First-principles data

Calculations on LiPS$_4$Zn [I$\bar{4}$] with HSE06 hybrid DFT yield a calculated E$_g$^dir of 4.29 eV.
Measurements on Cl2Sn (Pnma) find a band gap of 3.9 eV (300 K, diffuse reflectance). With HSE06 hybrid DFT, we obtain for cotunnite-type Cl$_2$Sn a calculated E$_g$^dir of 3.48 eV.
Calculations on Br$_6$Na$_2$Ti [R$\bar{3}$] with r2SCAN+rVV10 yield a calculated E$_g$^dir of 1.78 eV.
With HSE06 hybrid DFT, we obtain for AgI$_4$Sb [P2/c] a calculated E$_g$^dir of 2.24 eV.
Calculations on B4 MgS with HSE06 hybrid DFT yield a calculated E$_g$^dir of 4.58 eV.
With HSE06 hybrid DFT, we obtain for HNaTe [R3m] a calculated E$_g$^dir of 3.23 eV.
Calculations on C$_6$Cs$_2$N$_6$OsZn [Fm$\bar{3}$m] with HSE06 hybrid DFT yield a calculated E$_g$^dir of 5.73 eV.
With HSE06 hybrid DFT, we obtain for MgAgAs-type AuScSn a calculated E$_g$^dir of 1.72 eV.
With HSE06 hybrid DFT, we obtain for cristobalite-type AsBO$_4$ a calculated E$_g$^dir of 7.28 eV.
Calculations on AgCsS$_3$Zr [Cmcm] with HSE06 hybrid DFT yield a calculated E$_g$^dir of 1.64 eV.
With HSE06 hybrid DFT, we obtain for Cs2Ti2O5 [C2/m] a calculated E$_g$^dir of 5.27 eV, a crystal density of 4.51 g/cm³ and an energy above the lowest-energy combination of other phases of -14 meV atom⁻¹.
Calculations on ordered Na$_{0.5}$Li$_{0.5}$NbO$_3$ [P$\bar{3}$1c] with HSE06 hybrid DFT yield a calculated E$_g$^dir of 5.60 eV.
With r2SCAN meta-GGA, we obtain for KBaVO4 [Pnma] a calculated E$_g$^dir of 4.41 eV.
With HSE06 hybrid DFT, we obtain for LiNSr [P4/nmm] a calculated E$_g$^dir of 1.76 eV.
Calculations on LiGeSbTe3 [P3m1] with HSE06 hybrid DFT yield a calculated E$_g$^dir of 1.20 eV.
With HSE06 hybrid DFT, we obtain for SrGeP2Se6 [P21] a calculated E$_g$^dir of 2.85 eV.
Experiment gives YNbO4 (C2/c) a band gap of 4.4 eV (transmittance) and a density of 5.52 g/cm³. Calculations on fergusonite YNbO4 [C2/c] with HSE06 hybrid DFT yield a calculated E$_g$^dir of 5.44 eV, a crystal density of 5.56 g/cm³ and an energy above the lowest-energy combination of other phases of -99 meV atom⁻¹.
With HSE06 hybrid DFT, we obtain for S$_3$SbTl$_3$ [R3m] a calculated E$_g$^dir of 1.11 eV.
Calculations on RbW2SbO8 [P2/c] with r2SCAN+rVV10 yield a calculated E$_g$^dir of 3.76 eV.
As measured, ClTl (Pm-3m) has a smallest direct gap of 3.42 eV. With HSE06 hybrid DFT, we obtain for ClTl [Pm$\bar{3}$m] a calculated E$_g$^dir of 2.78 eV.
Calculations on Cu$_2$Rb$_2$S$_4$Ti [P4$_2$/mcm] with HSE06 hybrid DFT yield a calculated E$_g$^dir of 3.00 eV.
Calculations on Na5Co2Al3O10 [C2/m] with HSE06 hybrid DFT yield a calculated E$_g$^dir of 4.67 eV.
With HSE06 hybrid DFT, we obtain for BaGaH$_5$ [P2$_1$2$_1$2] a calculated E$_g$^dir of 3.19 eV.
Calculations on F$_6$FeLi$_2$Tl [R$\bar{3}$] with r2SCAN+U yield a calculated E$_g$^dir of 3.38 eV.
Calculations on ordered Na$_{0.5}$Li$_{1.5}$S [P4/nmm] with HSE06 hybrid DFT yield a calculated E$_g$^dir of 4.41 eV.
With HSE06 hybrid DFT, we obtain for ordered InI$_{0.5}$Br$_{0.5}$ [Pmma] a calculated E$_g$^dir of 1.57 eV.
Calculations on As$_2$O$_8$Pb$_3$ [P2$_1$/c] with HSE06 hybrid DFT yield a calculated E$_g$^dir of 4.76 eV and a calculated E$_{gap}$ with SO coupling of 4.39 eV.
With HSE06 hybrid DFT, we obtain for B$_5$H$_9$La$_4$O$_{10}$ [C2] a calculated E$_g$^dir of 5.97 eV, a crystal density of 4.08 g/cm³ and an energy above the lowest-energy combination of other phases of 68 meV atom⁻¹.
With r2SCAN+D3, we obtain for Be$_6$CH$_4$Cl$_{12}$ [I$\bar{4}$3m] a calculated E$_g$^dir of 7.42 eV.
With HSE06 hybrid DFT, we obtain for In$_2$O$_7$Si$_2$ [C2/m] a calculated E$_g$^dir of 4.79 eV.
Calculations on AlF$_6$Tl$_3$ [Fm$\bar{3}$m] with HSE06 hybrid DFT yield a calculated E$_g$^dir of 4.82 eV, a crystal density of 6.94 g/cm³ and an energy above the lowest-energy combination of other phases of 19 meV atom⁻¹.
Calculations on O$_3$Rb$_2$Si [Cmcm] with HSE06 hybrid DFT yield a calculated E$_g$^dir of 5.27 eV.